{"compound": "AlVO3", "space_group": "P-1, No. 2", "method": "r2SCAN+U", "bulk modulus [GPa]": 189}
{"compound": "Cu2HgSiSe2S2", "space_group": "C2, No. 5", "method": "r2SCAN+rVV10", "bulk modulus [GPa]": 77}
{"compound": "V6GeSi", "space_group": "Pm-3, No. 200", "method": "r²SCAN", "bulk modulus [GPa]": 201}
{"compound": "NH4HCO2", "space_group": "Pc, No. 7", "method": "r2SCAN+rVV10", "bulk modulus [GPa]": 19}
{"compound": "Ca4MnO5", "space_group": "I4/m, No. 87", "method": "r2SCAN+U", "bulk modulus [GPa]": 123}
{"compound": "Li2InBi", "space_group": "Fm-3m, No. 225", "method": "r2SCAN+rVV10", "bulk modulus [GPa]": 35}
{"compound": "BaRuO4", "space_group": "I41/a, No. 88", "method": "r²SCAN", "bulk modulus [GPa]": 64}
{"compound": "Nb2GaC MAX phase", "space_group": "P63/mmc", "method": "r²SCAN", "bulk modulus [GPa]": 188}
{"compound": "TmMnSi", "space_group": "Pnma", "method": "r²SCAN", "bulk modulus [GPa]": 90}
{"compound": "AgCd2InSe4", "space_group": "I-42m, No. 121", "method": "r2SCAN+rVV10", "bulk modulus [GPa]": 54}
{"compound": "zircon-type ZrSiO4", "method": "r²SCAN", "bulk modulus [GPa]": 226, "experimental value": "bulk modulus = 224.5 GPa (single crystal, isothermal)"}
{"compound": "NbVO4", "space_group": "Pbcn, No. 60", "method": "r²SCAN", "bulk modulus [GPa]": 230}